First-principles data

hexagonal ordered AlSe0.5S0.5 (No. 186)
functional: PBE+D3(BJ)
formation energy per atom: -0.8 eV/atom

orthorhombic Ga2Ag3Ni3 (No. 47)
functional: DFT (PBE)
formation energy per atom: 0.0 eV/atom

trigonal ordered Cd0.5Hg0.5Se0.5Te0.5 (No. 156)
functional: DFT (PBE)
formation energy per atom: -0.4 eV/atom

Eu2FeSb2 (P63mc)
functional: PBE+U
formation energy per atom: -0.5 eV/atom

hexagonal CdPtBa (No. 187)
functional: MACE-MPA-0 (machine-learned potential)
formation energy per atom: -0.6 eV/atom

hexagonal Ru5Lu (No. 191)
functional: MACE-MPA-0 (machine-learned potential)
formation energy per atom: 0.1 eV/atom

tetragonal ordered Sn0.5Ge0.5O (No. 129)
functional: PW91
remark: doubtful: it includes the strain energy of another functional's geometry
formation energy per atom: -1.2 eV/atom

MnP-type platinum monogermanide (No. 62)
functional: DFT (PBE)
formation energy per atom: -0.4 eV/atom
experiment: formation enthalpy = -90.79 kJ/mol, or -0.4705 eV/atom (direct synthesis calorimetry)

ZrSn2GeO8 (Cmm2)
functional: r2SCAN meta-GGA
formation energy per atom: -2.3 eV/atom

rock-salt LuS (Fm-3m)
functional: DFT (PBEsol)
formation energy per atom: -2.0 eV/atom
experiment: formation enthalpy = -416.6 kJ/mol (powder, 298 K, Knudsen effusion mass spectrometry with Gibbs-Duhem integration)

trigonal ordered W0.5Mo0.5S1.5Se0.5 (No. 156)
functional: DFT (PBE)
remark: doubtful: it includes the strain energy of another functional's geometry
formation energy per atom: -0.8 eV/atom

SiGe2 (Pnnm)
functional: r2SCAN meta-GGA
remark: doubtful: it includes the strain energy of another functional's geometry
formation energy per atom: 0.4 eV/atom

monoclinic Al2FeB6 (No. 12)
functional: DFT (PBE)
remark: doubtful: it includes the strain energy of another functional's geometry
formation energy per atom: -0.1 eV/atom

LaLuAl2O6 (P4/nbm)
functional: r2SCAN meta-GGA
remark: doubtful: it includes the strain energy of another functional's geometry
formation energy per atom: -3.6 eV/atom

hexagonal WS2 (tungsten disulfide) (No. 194)
functional: DFT-LDA
formation energy per atom: -1.0 eV/atom
experiment: formation enthalpy = -259.41 kJ/mol (298 K)

hexagonal MgPbSSe (No. 187)
functional: PBE+D3(BJ)
formation energy per atom: -0.7 eV/atom